Computed values

LaAuPb (space group P6_3mc, no. 186), strained +0.75% in shear between [1-100] and [0001]; r²SCAN; min. optical phonon freq. at Γ (imag. as negative): 52.78 1/cm
K2NiF4-type Ca2SiO4; PBEsol; volume: 11 Å³ per atom [experimental value: Ca2SiO4 (P21/c): volume 12.32 Å³/atom (diffraction)]
Zn2LuSbO6 (space group C2/m, no. 12); MACE-MPA-0 (machine-learned potential); volume: 12 Å³ per atom
B2Al4As5P (space group P3m1, no. 156); LC-ωPBE; calculated smallest direct gap: 6.076 eV
SnSi7 (space group P-4m2, no. 115); PBEsol; K_0: 84 GPa
Sr12Si3GeO4 (space group Pm, no. 6), uniaxial strain ∥ [001]: -3%; r²SCAN; electron effective mass: 0.17 m0
SrCuTeO6 (space group P-31c, no. 163); PBEsol+SOC (remark: doubtful: the cells may be in different spin or electronic states, so their differences needn't come from the stated change); density of states N(E) averaged over approximately E_F ± 0.4 eV: 0.506 states/eV per atom
C18H16N4O2 (space group P-1, no. 2), pressurized to 6 GPa; MACE-MPA-0+D3(BJ) (machine-learned potential) (remark: doubtful: it relaxed to a cell whose proportions differ from the given one's by over 8%); volume: 8 Å³ per atom [experimental value: C18H16N4O2 (P-1) at ambient pressure: volume 9.43 Å³/atom (293 K, diffraction)]
ZrW2MoSe3S5 (space group Pm), -0.5% uniaxial strain along [100]; r2SCAN+D3(BJ); calculated bandgap: 0.0 eV
V2AgTe4 (space group P3m1); r2SCAN+rVV10; calculated bandgap: 0.0 eV
AsSb3S3Te3 (space group Pm, no. 6); MACE-MPA-0 (machine-learned potential) (remark: doubtful: it includes the strain energy of another functional's geometry); E_form: -0.1 eV per atom
MgCdSn4O6 (space group Pm), +2% biaxial strain in the (001) plane; r2SCAN+D3(BJ); strain energy per atom: 1.929 meV atom⁻¹; mean in-plane stress σ_∥ (positive = tensile): 1.059 GPa
Mg6MnAs2 (space group P3); MACE-MPA-0 (machine-learned potential); volume: 21 Å³ per atom
CO2 (space group Pbcn, no. 60), pressurized to 1.5 GPa; HSE06+D3; volume: 13 Å³ per atom [experimental value: CO2 (Pa-3) at ambient pressure: volume 14.82 Å³/atom (150 K, diffraction)]
2H-LiTaS2, uniaxial strain ∥ [1-100]: -0.5%; PET-OMAD-S (machine-learned potential); volume: 15 Å³ per atom
PaAsTe (space group P4/nmm); PBEsol; K_0: 91 GPa
ScPt2Hg (space group P4/mmm, no. 123); PBEsol (remark: doubtful: differences from other cells or methods may come from unequal k-meshes, smearings or other settings); C44: 43.59 GPa
Ta3WO8 (space group I4/mmm, no. 139); SevenNet-l3i5 (machine-learned potential); volume: 11 Å³ per atom
SrGeF (space group R-3m, no. 166); r2SCAN+D3(BJ); calculated smallest direct gap: 0.716 eV
ScHfFeGe2 (space group C2/m, no. 12); GAM; E_form: -0.4 eV per atom
Al2NP (space group R3m, no. 160); AK13; calculated smallest direct gap: 0.704 eV
Ba2AuO2F (space group R-3m, no. 166); TASK (remark: doubtful); orientationally averaged effective hole mass (harmonic average): 4.744 m0
Sr3NiN2O (space group P4/mmm, no. 123); SOGGA (remark: not the ground state); total magnetic moment per atom: 0.3 μB/atom
rocksalt NpAs; PBEsol; cell parameter a: 5.707 Å; density ρ: 11.15 g/cm^3; avg. NN distance r_NN: 2.853 Å [experimental value: a = 5.835 Å (NaCl type)]